Ge2SSe (No. 160) / DFT-LDA / a-axis length: 3.817 Å / c lattice constant: 19.12 Å
chalcopyrite ZnGeP2 (I-42d), Al substituting for Ge, 1 in 8 / DFT-LDA / a-axis length: 5.367 Å / c lattice constant: 10.71 Å / avg. dopant–NN distance (4 neighbors): 2.337 Å / ΔV/V (per-atom volumes): 0.069 %
SnSi7C4Ge4 (P3m1), Ga substituting for Si (site 4 of 7), 4.76% Ga / DFT (PBEsol) / a-axis length: 3.524 Å / c lattice constant: 23.88 Å / avg. dopant–NN distance (3 neighbors): 2.260 Å / ΔV/V (per-atom volumes): 0.416 %
InAlGa2As3Sb (No. 1), In-site Cd, 1/4 substitution / DFT (PBEsol) / a-axis length: 4.136 Å / b: 7.197 Å / c lattice constant: 7.237 Å / avg. dopant–NN distance (4 neighbors): 2.615 Å / ΔV/V (per-atom volumes): -0.475 %
GeSi3 (No. 25), Si-site Ga (site 6 of 6), with 5.56% gallium / DFT (PBEsol) / a-axis length: 3.888 Å / b: 11.62 Å / c lattice constant: 5.514 Å / ΔV/V (per-atom volumes): 0.538 %
rutile TiO2 (P42/mnm), S substituting for O, 1 in 16 / DFT (r2SCAN) / a-axis length: 4.766 Å / c lattice constant: 2.975 Å / avg. dopant–NN distance (3 neighbors): 2.313 Å / ΔV/V (per-atom volumes): 7.912 %
NbWSe4 (No. 187), W-site Sb, 1/4 substitution / r2SCAN+rVV10 / a-axis length: 3.475 Å / c lattice constant: 12.84 Å / avg. dopant–NN distance (6 neighbors): 2.702 Å / ΔV/V (per-atom volumes): 4.461 %
YAlO3 (R32) / DFT (r2SCAN) / a-axis length: 5.349 Å / c lattice constant: 13.77 Å
IrCo3Si4 (No. 146), Ir-site Cu, 1/4 substitution / DFT (r2SCAN) / a-axis length: 6.315 Å / c lattice constant: 7.794 Å / avg. dopant–NN distance (13 neighbors): 2.553 Å / ΔV/V (per-atom volumes): -0.766 %
TiMoC2 (R-3m), Cl substituting for C, 1 in 14 / DFT (r2SCAN) / a-axis length: 3.104 Å / c lattice constant: 15.32 Å / avg. dopant–NN distance (6 neighbors): 2.466 Å / ΔV/V (per-atom volumes): 4.360 %
GeHfO4 (No. 186), Ge-site Bi, 1/6 substitution / DFT (PBE) / a-axis length: 6.069 Å / c lattice constant: 10.02 Å / avg. dopant–NN distance (4 neighbors): 2.096 Å / ΔV/V (per-atom volumes): 3.756 %
SiSn (No. 156), Sn-site As (next to 3 Si and 1 Sn), 1/12 substitution / DFT-LDA / a-axis length: 4.155 Å / c lattice constant: 10.37 Å / avg. dopant–NN distance (4 neighbors): 2.530 Å / ΔV/V (per-atom volumes): -1.518 %
MgCu2 (No. 166), Cu-site Fe (site 2 of 2), biaxial ε_∥ = -1.5% on (111), 6.25% Fe / DFT (PBEsol) / a-axis length: 4.835 Å / c lattice constant: 12.17 Å / avg. dopant–NN distance (6 neighbors): 2.443 Å / ΔV/V (per-atom volumes): 0.119 %
AuCuAl2 (No. 11) / DFT (PBEsol) / a-axis length: 6.224 Å / b: 3.152 Å / c lattice constant: 6.329 Å / D_calc: 8.435 g cm⁻³ / average nearest-neighbour interatomic distance: 2.505 Å / lattice angle β of the conventional cell: 94.13 °
Cu2NF (No. 115) / DFT (PBE) / a-axis length: 2.941 Å / c lattice constant: 5.602 Å
Hf2Zr2TiN5 (No. 160), Hf-site Sn (site 2 of 2), 1/8 substitution / DFT (r2SCAN) / a-axis length: 3.194 Å / c lattice constant: 39.03 Å / avg. dopant–NN distance (6 neighbors): 2.232 Å / ΔV/V (per-atom volumes): 0.872 %
InSb (No. 156), Sb-site O, 1/18 substitution / DFT (PBEsol) / a-axis length: 4.546 Å / c lattice constant: 7.459 Å / avg. dopant–NN distance (4 neighbors): 2.323 Å / ΔV/V (per-atom volumes): -3.845 %
In2PSb (No. 160) / DFT (PBEsol) / a-axis length: 4.376 Å / c lattice constant: 21.56 Å
CoF2 (P42/mnm) / DFT (PBEsol) / a-axis length: 4.621 Å / c lattice constant: 3.197 Å; vs measured: a = 4.7, c = 3.19 Å (rutile)
Al2AsSb (No. 156) / DFT (PBEsol) / a-axis length: 4.176 Å / c lattice constant: 6.889 Å
Pb2SSe (No. 129), S-site Cl, 1/8 substitution / DFT (r2SCAN) / a-axis length: 4.314 Å / c lattice constant: 12.18 Å / avg. dopant–NN distance (6 neighbors): 3.151 Å / ΔV/V (per-atom volumes): 0.870 %
GaAlO3 (No. 148) / DFT (PBEsol) / a-axis length: 4.888 Å / c lattice constant: 13.26 Å / D_calc: 5.253 g cm⁻³ / average nearest-neighbour interatomic distance: 1.885 Å / mean interatomic distance between aluminum and its 6 nearest neighbouring atoms: 1.919 Å
Ti3PtSi4 (Pm), Al substituting for Si (site 2 of 4), 6.25% Al / DFT (PBEsol) / a-axis length: 4.982 Å / b: 3.732 Å / c lattice constant: 6.267 Å / avg. dopant–NN distance (9 neighbors): 2.660 Å / ΔV/V (per-atom volumes): 0.531 %
K2CdSe2O6 (No. 166) / DFT (r2SCAN) / a-axis length: 5.710 Å / c lattice constant: 18.92 Å; vs measured: a = 5.697, c = 18.949 Å (298 K, diffraction)
Rb2KFeF6 (No. 225), K-site Ba, 1/4 substitution / DFT (PBEsol) / a-axis length: 8.923 Å / avg. dopant–NN distance (6 neighbors): 2.482 Å / ΔV/V (per-atom volumes): 2.397 %
bcc W / DFT (PBEsol) / a-axis length: 3.154 Å; vs measured: a = 3.16 Å (bcc, pyrolytic deposit)
In4AlGaP4As2 (P2), Si substituting for As, 1 in 4 / DFT (PBEsol) / a-axis length: 5.743 Å / b: 5.746 Å / c lattice constant: 9.298 Å / avg. dopant–NN distance (4 neighbors): 2.558 Å / ΔV/V (per-atom volumes): -0.334 %
In4PAs2Sb (Pmm2) / DFT (PBEsol) / a-axis length: 4.341 Å / b: 8.717 Å / c lattice constant: 6.127 Å / D_calc: 5.457 g cm⁻³ / average nearest-neighbour interatomic distance: 2.617 Å / mean interatomic distance between indium and its 4 nearest neighbouring atoms: 2.663 Å
BaCa5 (No. 12) / DFT (PBE) / a-axis length: 6.892 Å / b: 12.07 Å / c lattice constant: 6.880 Å / D_calc: 2.064 g cm⁻³ / average nearest-neighbour interatomic distance: 3.941 Å / lattice angle β of the conventional cell: 108.3 °
LiZnSb (No. 59), with +0.5% equibiaxial strain applied parallel to (100) / DFT (PBE) / a-axis length: 4.314 Å / b: 4.329 Å / c lattice constant: 6.815 Å
Ga5AlN6 (No. 157) / DFT (r2SCAN) / a-axis length: 5.497 Å / c lattice constant: 5.161 Å
SnGe2S2Te (No. 156) / DFT (PBE) / a-axis length: 4.048 Å / c lattice constant: 10.57 Å / D_calc: 5.043 g cm⁻³ / average nearest-neighbour interatomic distance: 2.722 Å / mean interatomic distance between sulfur and its 3 nearest neighbouring atoms: 2.674 Å